Calculated properties

When CuSe2 (Pnnm) is measured, the volume is 19.43 Å³/atom (diffraction). Calculations on copper diselenide (space group Pnnm, orthorhombic) with PET-OMat-S (machine-learned potential) yield a volume of 19.9 Å³/atom.
Calculations on BiMn2O6Sb (space group R3, rhombohedral) with LDA (remark: doubtful: it includes the strain energy of another functional's geometry) yield a formation energy of -1.58 eV/atom.
Calculations on AuInMn2 (space group P4/mmm, tetragonal) (-2% (110) biaxial strain) with GGA-PBE yield a volume of 16.8 Å³/atom.
Calculations on chalcopyrite zinc silicon arsenide with GGA-PBEsol yield a mean electron effective mass of 0.34 m_e.
With GGA-PBE, we obtain for ordered Mg0.5Zn0.5Se0.75Te0.25 (space group Cm, monoclinic) a density of 4.213 g/cm³, a mean distance to the nearest neighbour of 2.540 Å, a lattice constant a of 13.96 Å, a lattice constant b of 4.237 Å, a lattice constant c of 7.355 Å and a β of the conventional cell of 99.70 °.
Calculations on C5NbTa2Ti2 (space group R3m, rhombohedral) (-1.5% (0001) biaxial strain) with GGA-PBE yield a density of states within about 0.2 eV of the Fermi level of 0.297 states/eV per atom, an energy relative to the unstrained cell of 9.432 meV/atom and a mean in-plane stress, positive in tension of -9.395 GPa.
With HSE06@PBE, we obtain for a sheet of Sb2SeTe2 (+0.75% biaxial strain in its plane) (remark: doubtful) an ionization energy of 5.61 eV.
Calculations on BrNNi2 (space group P3m1, trigonal) with GGA-PBE yield a volume of 14.6 Å³/atom.
Experimentally, unstrained BaTiO3 (tetragonal perovskite, P4mm) has a highest zone-centre phonon of 520 cm⁻¹ (powder, 300 K, Raman spectroscopy). Calculations on tetragonal BaTiO3 (space group P4mm) (+1.5% biaxial strain in the (001) plane, other dimensions held) with GGA-PBEsol (remark: without LO-TO splitting) yield a highest zone-center phonon frequency of 511 cm-1.
With GGA-PBE, we obtain for CoRuSi2 (space group P4/mmm, tetragonal) (pressurized to 9 GPa) a density of states within about 0.2 eV of the Fermi level of 0.437 states/eV per atom.
Calculations on Cs2ScTlCl6 (space group Fm-3m) (+1.6% biaxial strain in the (001) plane) with LDA yield a hole mass (harmonic mean over directions) of 0.615 m_e, an energy relative to the unstrained cell of 3.280 meV/atom and a mean in-plane stress, positive in tension of 1.015 GPa.
With r²SCAN+rVV10, we obtain for AuAg2Sn (space group Amm2) (remark: doubtful: it includes the strain energy of another functional's geometry) a formation energy of -0.02 eV/atom.
Calculations on cubic double perovskite barium iron molybdate with HSEsol yield a computed band gap of 0.00 eV.
Calculations on FeB-type TiSi (space group Pnma) (-1% uniaxial strain along [010]) with r²SCAN yield a volume of 14.7 Å³/atom.
Measurements on unstrained PdSe2 (Pbca) find a volume of 21.20 Å³/atom (diffraction). With PET-OMAD-S (machine-learned potential), we obtain for pyrite palladium diselenide (-1.6% axial strain in the [110] direction) a volume of 19.3 Å³/atom.
With GGA-PBE, we obtain for C15 Co2Zr (space group Fd-3m, cubic) (NSP calculation) a computed band gap of 0.00 eV.